Within LDA, tetragonal BaMg2Sb2 (space group #139) is found to have an average volume per atom of 29 Å3/atom. In the lab, BaMg2Sb2 (P-3m1) shows a volume of 31.92 Å³/atom (diffraction).

Within r²SCAN, hexagonal Mo3N (space group #187) is found to have an average volume per atom of 13 Å3/atom.

Within LDA, alpha-elemental boron is found to have an average volume per atom of 7 Å3/atom. Experimentally, it has a volume of 7.32 Å³/atom (diffraction).

Within r²SCAN, HfTaNbC3 (space group Imm2) (-1% uniaxial strain along [100]) is found to have an average volume per atom of 11 Å3/atom.

tetragonal TiNb2Mo5 (space group #139) was studied in r2SCAN+SOC, where its average volume per atom equals 16 Å3/atom.

rhombohedral LaAlSb2S6 (space group #160) was studied in r2SCAN+D3(BJ), where its average volume per atom equals 24 Å3/atom.

Zr2PdNiZn2In2 (space group P-4m2) was studied in BEEF-vdW, where its average volume per atom equals 18 Å3/atom.

cubic Rb2NaIrCl6 (space group #225) was studied in r²SCAN, where its average volume per atom equals 26 Å3/atom.

orthorhombic TiSi3C4 (space group #25) (under biaxial strain of +1% in the (001) plane) was studied in r2SCAN+D3(BJ)-ATM, where its average volume per atom equals 11 Å3/atom.

Within r²SCAN, Ta2Ru (space group I4/mmm) is found to have an average volume per atom of 16 Å3/atom.

Within HISS, orthorhombic La3CuGe3 (space group #44) (under biaxial strain of -1% in the (001) plane) is found to have an average volume per atom of 25 Å3/atom.

hexagonal W3NbC4 (space group #187) was studied in r²SCAN, where its average volume per atom equals 11 Å3/atom.

Na3SbS2Se2 (space group Fmm2) was studied in PET-OMAD-S+D3(BJ) (machine-learned potential), where its average volume per atom equals 22 Å3/atom.

trigonal SrFe2O6 (space group #162) was studied in r²SCAN (remark: not the ground state), where its average volume per atom equals 12 Å3/atom.

GaAlO2 (space group R-3m) (-1.2% uniaxial strain along [1-100]) was studied in mBEEF, where its average volume per atom equals 10 Å3/atom.

Ta8AlGaGe2 (space group P422) was studied in r²SCAN, where its average volume per atom equals 17 Å3/atom.

Within r²SCAN, tetragonal NbVF6 (space group #139) (under biaxial strain of +3% in the (001) plane) is found to have an average volume per atom of 17 Å3/atom.

Within r2SCAN+D3(BJ)-ATM, LuF3 (space group Pm-3m) (started as R-3c) is found to have an average volume per atom of 19 Å3/atom.

orthorhombic Ca2Co4Si2GeSb (space group #38) was studied in HISS, where its average volume per atom equals 16 Å3/atom.

cubic MgAgIn (space group #216) was studied in r²SCAN, where its average volume per atom equals 23 Å3/atom.

Within HSE06, monoclinic Ti4CoNi7 (space group #10) is found to have an average volume per atom of 12 Å3/atom.

monoclinic Cu2CdGeSe3Te (space group #8) was studied in r²SCAN, where its average volume per atom equals 24 Å3/atom.

tetragonal TaRhPtZn (space group #119) was studied in r²SCAN, where its average volume per atom equals 15 Å3/atom.

Within PBEsol, tetragonal Ru2Ni (space group #139) is found to have an average volume per atom of 12 Å3/atom.